{"formula": "MoSi2", "sg": "P6222", "case": "temperature: 300", "xc": "Boltzmann equation in PET-MAD, on a structure that the potential relaxed and DFT didn't", "coherence (tunnelling) conductivity normalised to total κL at room temperature (BTE, MLIP force constants) [%]": 3.27, "4-phonon scattering normalised by total scattering for heat-transporting modes at room temperature (phonon Boltzmann equation, MLFF) [%]": 4.7, "phonon MFP at 50% of cumulative κL at room temperature from the Boltzmann transport equation with an MLIP [nm]": 36.7, "BTE-calculated a-axis lattice thermal conductivity κL at room temperature using a machine learning potential (MLP) [W m⁻¹ K⁻¹]": 17.29, "bb component of the lattice thermal conductivity tensor at room temperature (BTE with MLIP force constants) [W m⁻¹ K⁻¹]": 17.29, "c-axis κ_lat at room temperature from Boltzmann transport with a machine-learned force field [W m⁻¹ K⁻¹]": 14.12, "observed": "MoSi2 (I4/mmm): thermal conductivity = 48.74 W/(m K) (293 K, 36.9% bound Si); MoSi2 (tetragonal, I4/mmm): thermal conductivity = 50 W/(m K)"}
{"formula": "Zn2Pt3O8", "sg": "#212", "case": "temperature: 300", "xc": "Boltzmann equation in PET-MAD, on a structure that the potential relaxed and DFT didn't", "coherence (tunnelling) conductivity normalised to total κL at room temperature (BTE, MLIP force constants) [%]": 1.91, "4-phonon scattering normalised by total scattering for heat-transporting modes at room temperature (phonon Boltzmann equation, MLFF) [%]": 3.3, "phonon MFP at 50% of cumulative κL at room temperature from the Boltzmann transport equation with an MLIP [nm]": 211.8, "BTE-calculated a-axis lattice thermal conductivity κL at room temperature using a machine learning potential (MLP) [W m⁻¹ K⁻¹]": 14.47, "bb component of the lattice thermal conductivity tensor at room temperature (BTE with MLIP force constants) [W m⁻¹ K⁻¹]": 14.47, "c-axis κ_lat at room temperature from Boltzmann transport with a machine-learned force field [W m⁻¹ K⁻¹]": 14.47}
{"formula": "RbBaYWO6", "sg": "#216", "case": "temperature: 300", "xc": "Boltzmann equation in PET-MAD, on a structure that the potential relaxed and DFT didn't", "coherence (tunnelling) conductivity normalised to total κL at room temperature (BTE, MLIP force constants) [%]": 7.79, "4-phonon scattering normalised by total scattering for heat-transporting modes at room temperature (phonon Boltzmann equation, MLFF) [%]": 10.7, "phonon MFP at 50% of cumulative κL at room temperature from the Boltzmann transport equation with an MLIP [nm]": 11.0, "BTE-calculated a-axis lattice thermal conductivity κL at room temperature using a machine learning potential (MLP) [W m⁻¹ K⁻¹]": 3.51, "bb component of the lattice thermal conductivity tensor at room temperature (BTE with MLIP force constants) [W m⁻¹ K⁻¹]": 3.51, "c-axis κ_lat at room temperature from Boltzmann transport with a machine-learned force field [W m⁻¹ K⁻¹]": 3.51}
{"formula": "wurtzite MgS", "case": "temperature: 300, grain: 20", "xc": "Boltzmann equation in PET-MAD, on a structure that the potential relaxed and DFT didn't", "coherence (tunnelling) conductivity normalised to total κL at room temperature (BTE, MLIP force constants) [%]": 0.24, "4-phonon scattering normalised by total scattering for heat-transporting modes at room temperature (phonon Boltzmann equation, MLFF) [%]": 13.9, "phonon MFP at 50% of cumulative κL at room temperature from the Boltzmann transport equation with an MLIP [nm]": 68.0, "BTE-calculated a-axis lattice thermal conductivity κL at room temperature using a machine learning potential (MLP) [W m⁻¹ K⁻¹]": 39.46, "bb component of the lattice thermal conductivity tensor at room temperature (BTE with MLIP force constants) [W m⁻¹ K⁻¹]": 39.46, "c-axis κ_lat at room temperature from Boltzmann transport with a machine-learned force field [W m⁻¹ K⁻¹]": 42.05}
{"formula": "YVO4", "sg": "#141", "case": "temperature: 300", "xc": "Boltzmann equation in PET-MAD, on a structure that the potential relaxed and DFT didn't", "coherence (tunnelling) conductivity normalised to total κL at room temperature (BTE, MLIP force constants) [%]": 4.65, "4-phonon scattering normalised by total scattering for heat-transporting modes at room temperature (phonon Boltzmann equation, MLFF) [%]": 8.9, "phonon MFP at 50% of cumulative κL at room temperature from the Boltzmann transport equation with an MLIP [nm]": 23.3, "BTE-calculated a-axis lattice thermal conductivity κL at room temperature using a machine learning potential (MLP) [W m⁻¹ K⁻¹]": 7.46, "bb component of the lattice thermal conductivity tensor at room temperature (BTE with MLIP force constants) [W m⁻¹ K⁻¹]": 7.46, "c-axis κ_lat at room temperature from Boltzmann transport with a machine-learned force field [W m⁻¹ K⁻¹]": 13.28, "observed": "thermal conductivity = 8.9 W/(m K) (in the basal plane, 295 K, quasi-one-dimensional flash method), thermal conductivity = 12.1 W/(m K) (along c, 295 K, quasi-one-dimensional flash method)"}
{"formula": "Li3YN2", "sg": "#206", "case": "temperature: 300", "xc": "Boltzmann equation in PET-MAD, on a structure that the potential relaxed and DFT didn't", "coherence (tunnelling) conductivity normalised to total κL at room temperature (BTE, MLIP force constants) [%]": 20.39, "4-phonon scattering normalised by total scattering for heat-transporting modes at room temperature (phonon Boltzmann equation, MLFF) [%]": 4.1, "phonon MFP at 50% of cumulative κL at room temperature from the Boltzmann transport equation with an MLIP [nm]": 30.2, "BTE-calculated a-axis lattice thermal conductivity κL at room temperature using a machine learning potential (MLP) [W m⁻¹ K⁻¹]": 3.61, "bb component of the lattice thermal conductivity tensor at room temperature (BTE with MLIP force constants) [W m⁻¹ K⁻¹]": 3.61, "c-axis κ_lat at room temperature from Boltzmann transport with a machine-learned force field [W m⁻¹ K⁻¹]": 3.61}
{"formula": "Cs3AuAl4O8", "sg": "#2", "case": "temperature: 300", "xc": "Boltzmann equation in PET-MAD, on a structure that the potential relaxed and DFT didn't", "coherence (tunnelling) conductivity normalised to total κL at room temperature (BTE, MLIP force constants) [%]": 30.33, "4-phonon scattering normalised by total scattering for heat-transporting modes at room temperature (phonon Boltzmann equation, MLFF) [%]": 8.2, "phonon MFP at 50% of cumulative κL at room temperature from the Boltzmann transport equation with an MLIP [nm]": 2.1, "BTE-calculated a-axis lattice thermal conductivity κL at room temperature using a machine learning potential (MLP) [W m⁻¹ K⁻¹]": 1.63, "bb component of the lattice thermal conductivity tensor at room temperature (BTE with MLIP force constants) [W m⁻¹ K⁻¹]": 0.47, "c-axis κ_lat at room temperature from Boltzmann transport with a machine-learned force field [W m⁻¹ K⁻¹]": 1.40}
{"formula": "MgZnTe2", "sg": "#115", "case": "temperature: 300", "xc": "Boltzmann equation in PET-MAD, on a structure that the potential relaxed and DFT didn't", "coherence (tunnelling) conductivity normalised to total κL at room temperature (BTE, MLIP force constants) [%]": 0.46, "4-phonon scattering normalised by total scattering for heat-transporting modes at room temperature (phonon Boltzmann equation, MLFF) [%]": 20.3, "phonon MFP at 50% of cumulative κL at room temperature from the Boltzmann transport equation with an MLIP [nm]": 266.6, "BTE-calculated a-axis lattice thermal conductivity κL at room temperature using a machine learning potential (MLP) [W m⁻¹ K⁻¹]": 15.48, "bb component of the lattice thermal conductivity tensor at room temperature (BTE with MLIP force constants) [W m⁻¹ K⁻¹]": 15.48, "c-axis κ_lat at room temperature from Boltzmann transport with a machine-learned force field [W m⁻¹ K⁻¹]": 13.14}
{"formula": "AcZnAsO", "sg": "#129", "case": "temperature: 300", "xc": "Boltzmann equation in PET-MAD, on a structure that the potential relaxed and DFT didn't", "coherence (tunnelling) conductivity normalised to total κL at room temperature (BTE, MLIP force constants) [%]": 1.91, "4-phonon scattering normalised by total scattering for heat-transporting modes at room temperature (phonon Boltzmann equation, MLFF) [%]": 9.7, "phonon MFP at 50% of cumulative κL at room temperature from the Boltzmann transport equation with an MLIP [nm]": 20.0, "BTE-calculated a-axis lattice thermal conductivity κL at room temperature using a machine learning potential (MLP) [W m⁻¹ K⁻¹]": 6.09, "bb component of the lattice thermal conductivity tensor at room temperature (BTE with MLIP force constants) [W m⁻¹ K⁻¹]": 6.09, "c-axis κ_lat at room temperature from Boltzmann transport with a machine-learned force field [W m⁻¹ K⁻¹]": 1.78}
{"formula": "AgCu2Sc3Se6", "sg": "#157", "case": "temperature: 300", "xc": "Boltzmann equation in PET-MAD, on a structure that the potential relaxed and DFT didn't", "coherence (tunnelling) conductivity normalised to total κL at room temperature (BTE, MLIP force constants) [%]": 23.00, "4-phonon scattering normalised by total scattering for heat-transporting modes at room temperature (phonon Boltzmann equation, MLFF) [%]": 10.0, "phonon MFP at 50% of cumulative κL at room temperature from the Boltzmann transport equation with an MLIP [nm]": 19.6, "BTE-calculated a-axis lattice thermal conductivity κL at room temperature using a machine learning potential (MLP) [W m⁻¹ K⁻¹]": 1.16, "bb component of the lattice thermal conductivity tensor at room temperature (BTE with MLIP force constants) [W m⁻¹ K⁻¹]": 1.16, "c-axis κ_lat at room temperature from Boltzmann transport with a machine-learned force field [W m⁻¹ K⁻¹]": 0.78}
{"formula": "Cs2Ni2Cr3O12", "sg": "#198", "case": "temperature: 300", "xc": "Boltzmann equation in PET-OMat, on a structure that the potential relaxed and DFT didn't", "coherence (tunnelling) conductivity normalised to total κL at room temperature (BTE, MLIP force constants) [%]": 41.43, "4-phonon scattering normalised by total scattering for heat-transporting modes at room temperature (phonon Boltzmann equation, MLFF) [%]": 8.3, "phonon MFP at 50% of cumulative κL at room temperature from the Boltzmann transport equation with an MLIP [nm]": 26.7, "BTE-calculated a-axis lattice thermal conductivity κL at room temperature using a machine learning potential (MLP) [W m⁻¹ K⁻¹]": 1.02, "bb component of the lattice thermal conductivity tensor at room temperature (BTE with MLIP force constants) [W m⁻¹ K⁻¹]": 1.02, "c-axis κ_lat at room temperature from Boltzmann transport with a machine-learned force field [W m⁻¹ K⁻¹]": 1.02}
{"formula": "Ba2CaLaMg2TaWN8", "sg": "P21", "case": "temperature: 300", "xc": "Boltzmann equation in PET-OMat, on a structure that the potential relaxed and DFT didn't", "coherence (tunnelling) conductivity normalised to total κL at room temperature (BTE, MLIP force constants) [%]": 16.94, "4-phonon scattering normalised by total scattering for heat-transporting modes at room temperature (phonon Boltzmann equation, MLFF) [%]": 6.7, "phonon MFP at 50% of cumulative κL at room temperature from the Boltzmann transport equation with an MLIP [nm]": 21.0, "BTE-calculated a-axis lattice thermal conductivity κL at room temperature using a machine learning potential (MLP) [W m⁻¹ K⁻¹]": 1.65, "bb component of the lattice thermal conductivity tensor at room temperature (BTE with MLIP force constants) [W m⁻¹ K⁻¹]": 2.94, "c-axis κ_lat at room temperature from Boltzmann transport with a machine-learned force field [W m⁻¹ K⁻¹]": 2.42}
{"formula": "SnVBO4", "sg": "#62", "case": "temperature: 300", "xc": "Boltzmann equation in PET-OMat, on a structure that the potential relaxed and DFT didn't", "coherence (tunnelling) conductivity normalised to total κL at room temperature (BTE, MLIP force constants) [%]": 6.92, "4-phonon scattering normalised by total scattering for heat-transporting modes at room temperature (phonon Boltzmann equation, MLFF) [%]": 5.5, "phonon MFP at 50% of cumulative κL at room temperature from the Boltzmann transport equation with an MLIP [nm]": 52.8, "BTE-calculated a-axis lattice thermal conductivity κL at room temperature using a machine learning potential (MLP) [W m⁻¹ K⁻¹]": 3.90, "bb component of the lattice thermal conductivity tensor at room temperature (BTE with MLIP force constants) [W m⁻¹ K⁻¹]": 5.89, "c-axis κ_lat at room temperature from Boltzmann transport with a machine-learned force field [W m⁻¹ K⁻¹]": 4.68}
{"formula": "Na3TeF", "sg": "#221", "case": "temperature: 300", "xc": "Boltzmann equation in PET-MAD, on a structure that the potential relaxed and DFT didn't", "coherence (tunnelling) conductivity normalised to total κL at room temperature (BTE, MLIP force constants) [%]": 7.00, "4-phonon scattering normalised by total scattering for heat-transporting modes at room temperature (phonon Boltzmann equation, MLFF) [%]": 19.0, "phonon MFP at 50% of cumulative κL at room temperature from the Boltzmann transport equation with an MLIP [nm]": 7.7, "BTE-calculated a-axis lattice thermal conductivity κL at room temperature using a machine learning potential (MLP) [W m⁻¹ K⁻¹]": 2.69, "bb component of the lattice thermal conductivity tensor at room temperature (BTE with MLIP force constants) [W m⁻¹ K⁻¹]": 2.69, "c-axis κ_lat at room temperature from Boltzmann transport with a machine-learned force field [W m⁻¹ K⁻¹]": 2.69}
{"formula": "LiIn3GaP3TeS", "sg": "#44", "case": "temperature: 300", "xc": "Boltzmann equation in PET-MAD, on a structure that the potential relaxed and DFT didn't", "coherence (tunnelling) conductivity normalised to total κL at room temperature (BTE, MLIP force constants) [%]": 0.69, "4-phonon scattering normalised by total scattering for heat-transporting modes at room temperature (phonon Boltzmann equation, MLFF) [%]": 16.9, "phonon MFP at 50% of cumulative κL at room temperature from the Boltzmann transport equation with an MLIP [nm]": 107.7, "BTE-calculated a-axis lattice thermal conductivity κL at room temperature using a machine learning potential (MLP) [W m⁻¹ K⁻¹]": 18.01, "bb component of the lattice thermal conductivity tensor at room temperature (BTE with MLIP force constants) [W m⁻¹ K⁻¹]": 17.13, "c-axis κ_lat at room temperature from Boltzmann transport with a machine-learned force field [W m⁻¹ K⁻¹]": 4.03}
{"formula": "CdAlAsTe", "sg": "#25", "case": "temperature: 300", "xc": "Boltzmann equation in PET-MAD, on a structure that the potential relaxed and DFT didn't", "coherence (tunnelling) conductivity normalised to total κL at room temperature (BTE, MLIP force constants) [%]": 0.32, "4-phonon scattering normalised by total scattering for heat-transporting modes at room temperature (phonon Boltzmann equation, MLFF) [%]": 17.1, "phonon MFP at 50% of cumulative κL at room temperature from the Boltzmann transport equation with an MLIP [nm]": 150.1, "BTE-calculated a-axis lattice thermal conductivity κL at room temperature using a machine learning potential (MLP) [W m⁻¹ K⁻¹]": 10.47, "bb component of the lattice thermal conductivity tensor at room temperature (BTE with MLIP force constants) [W m⁻¹ K⁻¹]": 9.64, "c-axis κ_lat at room temperature from Boltzmann transport with a machine-learned force field [W m⁻¹ K⁻¹]": 6.65}
{"formula": "ZnGa2ZrN4", "sg": "P3m1", "case": "temperature: 300", "xc": "Boltzmann equation in PET-MAD, on a structure that the potential relaxed and DFT didn't", "coherence (tunnelling) conductivity normalised to total κL at room temperature (BTE, MLIP force constants) [%]": 0.95, "4-phonon scattering normalised by total scattering for heat-transporting modes at room temperature (phonon Boltzmann equation, MLFF) [%]": 6.4, "phonon MFP at 50% of cumulative κL at room temperature from the Boltzmann transport equation with an MLIP [nm]": 43.8, "BTE-calculated a-axis lattice thermal conductivity κL at room temperature using a machine learning potential (MLP) [W m⁻¹ K⁻¹]": 24.73, "bb component of the lattice thermal conductivity tensor at room temperature (BTE with MLIP force constants) [W m⁻¹ K⁻¹]": 24.73, "c-axis κ_lat at room temperature from Boltzmann transport with a machine-learned force field [W m⁻¹ K⁻¹]": 12.65}
{"formula": "NaV3O8", "sg": "#11", "case": "temperature: 300", "xc": "Boltzmann equation in PET-MAD, on a structure that the potential relaxed and DFT didn't", "coherence (tunnelling) conductivity normalised to total κL at room temperature (BTE, MLIP force constants) [%]": 19.22, "4-phonon scattering normalised by total scattering for heat-transporting modes at room temperature (phonon Boltzmann equation, MLFF) [%]": 10.9, "phonon MFP at 50% of cumulative κL at room temperature from the Boltzmann transport equation with an MLIP [nm]": 6.0, "BTE-calculated a-axis lattice thermal conductivity κL at room temperature using a machine learning potential (MLP) [W m⁻¹ K⁻¹]": 0.97, "bb component of the lattice thermal conductivity tensor at room temperature (BTE with MLIP force constants) [W m⁻¹ K⁻¹]": 5.43, "c-axis κ_lat at room temperature from Boltzmann transport with a machine-learned force field [W m⁻¹ K⁻¹]": 1.88}
{"formula": "LaScSi2O4N2", "sg": "#15", "case": "temperature: 300", "xc": "Boltzmann equation in PET-MAD, on a structure that the potential relaxed and DFT didn't", "coherence (tunnelling) conductivity normalised to total κL at room temperature (BTE, MLIP force constants) [%]": 6.43, "4-phonon scattering normalised by total scattering for heat-transporting modes at room temperature (phonon Boltzmann equation, MLFF) [%]": 3.4, "phonon MFP at 50% of cumulative κL at room temperature from the Boltzmann transport equation with an MLIP [nm]": 40.1, "BTE-calculated a-axis lattice thermal conductivity κL at room temperature using a machine learning potential (MLP) [W m⁻¹ K⁻¹]": 6.30, "bb component of the lattice thermal conductivity tensor at room temperature (BTE with MLIP force constants) [W m⁻¹ K⁻¹]": 6.08, "c-axis κ_lat at room temperature from Boltzmann transport with a machine-learned force field [W m⁻¹ K⁻¹]": 8.56}
{"formula": "ScBr2F", "sg": "#71", "case": "temperature: 300", "xc": "Boltzmann equation in PET-MAD, on a structure that the potential relaxed and DFT didn't", "coherence (tunnelling) conductivity normalised to total κL at room temperature (BTE, MLIP force constants) [%]": 2.00, "4-phonon scattering normalised by total scattering for heat-transporting modes at room temperature (phonon Boltzmann equation, MLFF) [%]": 17.0, "phonon MFP at 50% of cumulative κL at room temperature from the Boltzmann transport equation with an MLIP [nm]": 17.3, "BTE-calculated a-axis lattice thermal conductivity κL at room temperature using a machine learning potential (MLP) [W m⁻¹ K⁻¹]": 9.65, "bb component of the lattice thermal conductivity tensor at room temperature (BTE with MLIP force constants) [W m⁻¹ K⁻¹]": 8.29, "c-axis κ_lat at room temperature from Boltzmann transport with a machine-learned force field [W m⁻¹ K⁻¹]": 0.29}
{"formula": "CsInSe2", "sg": "#61", "case": "temperature: 300", "xc": "Boltzmann equation in PET-MAD, on a structure that the potential relaxed and DFT didn't", "coherence (tunnelling) conductivity normalised to total κL at room temperature (BTE, MLIP force constants) [%]": 49.72, "4-phonon scattering normalised by total scattering for heat-transporting modes at room temperature (phonon Boltzmann equation, MLFF) [%]": 20.7, "phonon MFP at 50% of cumulative κL at room temperature from the Boltzmann transport equation with an MLIP [nm]": 4.7, "BTE-calculated a-axis lattice thermal conductivity κL at room temperature using a machine learning potential (MLP) [W m⁻¹ K⁻¹]": 0.36, "bb component of the lattice thermal conductivity tensor at room temperature (BTE with MLIP force constants) [W m⁻¹ K⁻¹]": 0.26, "c-axis κ_lat at room temperature from Boltzmann transport with a machine-learned force field [W m⁻¹ K⁻¹]": 0.50}
{"formula": "PtSn2O6", "sg": "#136", "case": "temperature: 300", "xc": "Boltzmann equation in PET-MAD, on a structure that the potential relaxed and DFT didn't", "coherence (tunnelling) conductivity normalised to total κL at room temperature (BTE, MLIP force constants) [%]": 1.59, "4-phonon scattering normalised by total scattering for heat-transporting modes at room temperature (phonon Boltzmann equation, MLFF) [%]": 10.9, "phonon MFP at 50% of cumulative κL at room temperature from the Boltzmann transport equation with an MLIP [nm]": 62.6, "BTE-calculated a-axis lattice thermal conductivity κL at room temperature using a machine learning potential (MLP) [W m⁻¹ K⁻¹]": 22.34, "bb component of the lattice thermal conductivity tensor at room temperature (BTE with MLIP force constants) [W m⁻¹ K⁻¹]": 22.34, "c-axis κ_lat at room temperature from Boltzmann transport with a machine-learned force field [W m⁻¹ K⁻¹]": 29.80}
{"formula": "In6As4S3", "sg": "#146", "case": "temperature: 300, grain: 50", "xc": "Boltzmann equation in PET-MAD, on a structure that the potential relaxed and DFT didn't", "coherence (tunnelling) conductivity normalised to total κL at room temperature (BTE, MLIP force constants) [%]": 1.15, "4-phonon scattering normalised by total scattering for heat-transporting modes at room temperature (phonon Boltzmann equation, MLFF) [%]": 11.6, "phonon MFP at 50% of cumulative κL at room temperature from the Boltzmann transport equation with an MLIP [nm]": 202.2, "BTE-calculated a-axis lattice thermal conductivity κL at room temperature using a machine learning potential (MLP) [W m⁻¹ K⁻¹]": 7.20, "bb component of the lattice thermal conductivity tensor at room temperature (BTE with MLIP force constants) [W m⁻¹ K⁻¹]": 7.20, "c-axis κ_lat at room temperature from Boltzmann transport with a machine-learned force field [W m⁻¹ K⁻¹]": 6.10}
{"formula": "CsInTeBrClO3", "sg": "#2", "case": "temperature: 300", "xc": "Boltzmann equation in PET-MAD, on a structure that the potential relaxed and DFT didn't", "coherence (tunnelling) conductivity normalised to total κL at room temperature (BTE, MLIP force constants) [%]": 28.71, "4-phonon scattering normalised by total scattering for heat-transporting modes at room temperature (phonon Boltzmann equation, MLFF) [%]": 13.4, "phonon MFP at 50% of cumulative κL at room temperature from the Boltzmann transport equation with an MLIP [nm]": 6.3, "BTE-calculated a-axis lattice thermal conductivity κL at room temperature using a machine learning potential (MLP) [W m⁻¹ K⁻¹]": 0.54, "bb component of the lattice thermal conductivity tensor at room temperature (BTE with MLIP force constants) [W m⁻¹ K⁻¹]": 0.79, "c-axis κ_lat at room temperature from Boltzmann transport with a machine-learned force field [W m⁻¹ K⁻¹]": 0.39}
{"formula": "BiRuSe", "sg": "#14", "case": "temperature: 300", "xc": "Boltzmann equation in PET-MAD, on a structure that the potential relaxed and DFT didn't", "coherence (tunnelling) conductivity normalised to total κL at room temperature (BTE, MLIP force constants) [%]": 0.55, "4-phonon scattering normalised by total scattering for heat-transporting modes at room temperature (phonon Boltzmann equation, MLFF) [%]": 2.0, "phonon MFP at 50% of cumulative κL at room temperature from the Boltzmann transport equation with an MLIP [nm]": 110.3, "BTE-calculated a-axis lattice thermal conductivity κL at room temperature using a machine learning potential (MLP) [W m⁻¹ K⁻¹]": 11.38, "bb component of the lattice thermal conductivity tensor at room temperature (BTE with MLIP force constants) [W m⁻¹ K⁻¹]": 11.41, "c-axis κ_lat at room temperature from Boltzmann transport with a machine-learned force field [W m⁻¹ K⁻¹]": 11.77}
{"formula": "ScAlTeO6", "sg": "#149", "case": "temperature: 300", "xc": "Boltzmann equation in PET-MAD, on a structure that the potential relaxed and DFT didn't", "coherence (tunnelling) conductivity normalised to total κL at room temperature (BTE, MLIP force constants) [%]": 1.00, "4-phonon scattering normalised by total scattering for heat-transporting modes at room temperature (phonon Boltzmann equation, MLFF) [%]": 2.0, "phonon MFP at 50% of cumulative κL at room temperature from the Boltzmann transport equation with an MLIP [nm]": 47.6, "BTE-calculated a-axis lattice thermal conductivity κL at room temperature using a machine learning potential (MLP) [W m⁻¹ K⁻¹]": 15.14, "bb component of the lattice thermal conductivity tensor at room temperature (BTE with MLIP force constants) [W m⁻¹ K⁻¹]": 15.14, "c-axis κ_lat at room temperature from Boltzmann transport with a machine-learned force field [W m⁻¹ K⁻¹]": 11.18}
{"formula": "ZnAl2O4", "sg": "#227", "case": "temperature: 300", "xc": "Boltzmann equation in PET-MAD, on a structure that the potential relaxed and DFT didn't", "coherence (tunnelling) conductivity normalised to total κL at room temperature (BTE, MLIP force constants) [%]": 3.45, "4-phonon scattering normalised by total scattering for heat-transporting modes at room temperature (phonon Boltzmann equation, MLFF) [%]": 2.7, "phonon MFP at 50% of cumulative κL at room temperature from the Boltzmann transport equation with an MLIP [nm]": 80.8, "BTE-calculated a-axis lattice thermal conductivity κL at room temperature using a machine learning potential (MLP) [W m⁻¹ K⁻¹]": 25.79, "bb component of the lattice thermal conductivity tensor at room temperature (BTE with MLIP force constants) [W m⁻¹ K⁻¹]": 25.79, "c-axis κ_lat at room temperature from Boltzmann transport with a machine-learned force field [W m⁻¹ K⁻¹]": 25.79, "observed": "thermal conductivity = 27.3 W/(m K) (ceramic, 97.0% dense, xenon flash)"}
{"formula": "HfGeO4", "sg": "#65", "case": "temperature: 300", "xc": "Boltzmann equation in PET-MAD, on a structure that the potential relaxed and DFT didn't", "coherence (tunnelling) conductivity normalised to total κL at room temperature (BTE, MLIP force constants) [%]": 1.46, "4-phonon scattering normalised by total scattering for heat-transporting modes at room temperature (phonon Boltzmann equation, MLFF) [%]": 3.8, "phonon MFP at 50% of cumulative κL at room temperature from the Boltzmann transport equation with an MLIP [nm]": 56.4, "BTE-calculated a-axis lattice thermal conductivity κL at room temperature using a machine learning potential (MLP) [W m⁻¹ K⁻¹]": 17.13, "bb component of the lattice thermal conductivity tensor at room temperature (BTE with MLIP force constants) [W m⁻¹ K⁻¹]": 23.36, "c-axis κ_lat at room temperature from Boltzmann transport with a machine-learned force field [W m⁻¹ K⁻¹]": 26.23}
{"formula": "Zn3Al2Si7Se4", "sg": "#115", "case": "temperature: 300, grain: 20", "xc": "Boltzmann equation in PET-MAD, on a structure that the potential relaxed and DFT didn't", "coherence (tunnelling) conductivity normalised to total κL at room temperature (BTE, MLIP force constants) [%]": 1.35, "4-phonon scattering normalised by total scattering for heat-transporting modes at room temperature (phonon Boltzmann equation, MLFF) [%]": 10.8, "phonon MFP at 50% of cumulative κL at room temperature from the Boltzmann transport equation with an MLIP [nm]": 66.8, "BTE-calculated a-axis lattice thermal conductivity κL at room temperature using a machine learning potential (MLP) [W m⁻¹ K⁻¹]": 16.94, "bb component of the lattice thermal conductivity tensor at room temperature (BTE with MLIP force constants) [W m⁻¹ K⁻¹]": 16.94, "c-axis κ_lat at room temperature from Boltzmann transport with a machine-learned force field [W m⁻¹ K⁻¹]": 7.93}
{"formula": "Mg2SeS", "sg": "R3m", "case": "temperature: 300", "xc": "Boltzmann equation in PET-MAD, on a structure that the potential relaxed and DFT didn't", "coherence (tunnelling) conductivity normalised to total κL at room temperature (BTE, MLIP force constants) [%]": 0.54, "4-phonon scattering normalised by total scattering for heat-transporting modes at room temperature (phonon Boltzmann equation, MLFF) [%]": 10.4, "phonon MFP at 50% of cumulative κL at room temperature from the Boltzmann transport equation with an MLIP [nm]": 83.0, "BTE-calculated a-axis lattice thermal conductivity κL at room temperature using a machine learning potential (MLP) [W m⁻¹ K⁻¹]": 24.10, "bb component of the lattice thermal conductivity tensor at room temperature (BTE with MLIP force constants) [W m⁻¹ K⁻¹]": 24.10, "c-axis κ_lat at room temperature from Boltzmann transport with a machine-learned force field [W m⁻¹ K⁻¹]": 16.35}
{"formula": "Cs8Ga6Al5Cl", "sg": "#167", "case": "temperature: 300", "xc": "Boltzmann equation in PET-MAD, on a structure that the potential relaxed and DFT didn't", "coherence (tunnelling) conductivity normalised to total κL at room temperature (BTE, MLIP force constants) [%]": 29.00, "4-phonon scattering normalised by total scattering for heat-transporting modes at room temperature (phonon Boltzmann equation, MLFF) [%]": 8.0, "phonon MFP at 50% of cumulative κL at room temperature from the Boltzmann transport equation with an MLIP [nm]": 15.9, "BTE-calculated a-axis lattice thermal conductivity κL at room temperature using a machine learning potential (MLP) [W m⁻¹ K⁻¹]": 0.30, "bb component of the lattice thermal conductivity tensor at room temperature (BTE with MLIP force constants) [W m⁻¹ K⁻¹]": 0.30, "c-axis κ_lat at room temperature from Boltzmann transport with a machine-learned force field [W m⁻¹ K⁻¹]": 0.32}
{"formula": "Mg3Be2Te2Se3", "sg": "#160", "case": "temperature: 300", "xc": "Boltzmann equation in PET-MAD, on a structure that the potential relaxed and DFT didn't", "coherence (tunnelling) conductivity normalised to total κL at room temperature (BTE, MLIP force constants) [%]": 0.51, "4-phonon scattering normalised by total scattering for heat-transporting modes at room temperature (phonon Boltzmann equation, MLFF) [%]": 12.1, "phonon MFP at 50% of cumulative κL at room temperature from the Boltzmann transport equation with an MLIP [nm]": 79.9, "BTE-calculated a-axis lattice thermal conductivity κL at room temperature using a machine learning potential (MLP) [W m⁻¹ K⁻¹]": 22.11, "bb component of the lattice thermal conductivity tensor at room temperature (BTE with MLIP force constants) [W m⁻¹ K⁻¹]": 22.11, "c-axis κ_lat at room temperature from Boltzmann transport with a machine-learned force field [W m⁻¹ K⁻¹]": 11.85}